Simulation summary

orthorhombic AlPd2Zr in Immm / HSE06 / theoretical band gap 0.0 eV; vs expt.: AlPd2Zr (Heusler, Fm-3m): band gap 0 eV (a metal, no gap)
tetragonal Cd2InKSe4 in I-42m, ε_biax = +2% in the (001) plane / DSH / theoretical band gap 1.8 eV
monoclinic Pb2S3Sn in P2_1/m / HSE06 / theoretical band gap 0.2 eV
cubic indium phosphide in F-43m, under uniaxial strain of +2.4% in the [110] direction / r²SCAN / theoretical band gap 0.9 eV; vs expt.: unstrained InP (cubic (-43m), F-43m): band gap 1.35 eV
tetragonal Ag2MgS4Sn in P-42m / r²SCAN+D3(BJ) / theoretical band gap 1.0 eV
monoclinic GeSSeSn in Cm / optB86b-vdW+U / theoretical band gap 0.5 eV
GaAl3N4 in R-3m / HSE06 / theoretical band gap 4.6 eV; vs expt.: Al0.75Ga0.25N (alloy, wurtzite, P63mc): band gap 5.25 eV (film, 300 K, deep-UV photoluminescence)
tetragonal Ag2BGaS4 in I-4 / r²SCAN / theoretical band gap 2.1 eV
α-O4SnW / DD-r²SCANH / theoretical band gap 2.7 eV; vs expt.: band gap 1.7 eV (α, approximate)
rhombohedral ClH2Lu in R-3m, lattice parameters set to LuH2Br values / optPBE-vdW / theoretical band gap 1.9 eV
monoclinic BiSSbSeTe in Cm, ε_biax = -1% in the (100) plane / rVV10 / theoretical band gap 0.2 eV
WMoS4 in P-6m2, -2% uniaxial strain along [11-20] / HSE06+D3(BJ) / theoretical band gap 1.5 eV; vs expt.: unstrained WMoS4 (alloy, P63/mmc): band gap 1.4 eV (photoluminescence at ambient conditions)
MgCdS2 in R3m, at 6 GPa / MS2 / theoretical band gap 2.5 eV
cubic IrMo7 in Pm-3 / HSE06 / theoretical band gap 0.0 eV
Na2AgCuTe2 in P-6m2 / evGW@r²SCAN / theoretical band gap 1.3 eV
tetragonal Cu5Rh in P4/mmm / HSE06 / theoretical band gap 0.0 eV
tetragonal AgPdPtTa in I-4m2 / PBEsol+DMFT / theoretical band gap 0.0 eV
tetragonal Cu2LiSe4V in P-42m / HISS+SOC / theoretical band gap 2.0 eV
cubic Nb3Ti in Fm-3m, lattice parameters set to TiW3 values / LDA / theoretical band gap 0.0 eV
hexagonal BSiTa2 in P6_3/mmc, lattice parameters set to Ta2GaB values / N12 / theoretical band gap 0.0 eV
rhombohedral As2STe2 in R-3m, at 2 GPa / rev-vdW-DF2 / theoretical band gap 0.3 eV
CaY2O4 in Cmcm / DD-PBE0+SOC / theoretical band gap 5.6 eV
B3 calcium selenide / MS2 / theoretical band gap 3.6 eV; vs expt.: CaSe (NaCl type, Fm-3m): band gap 3.85 eV (single crystal, 2 K, indirect, X conduction band to Gamma valence band)
triclinic Br2ClSc in P1 / PBE0 / theoretical band gap 5.1 eV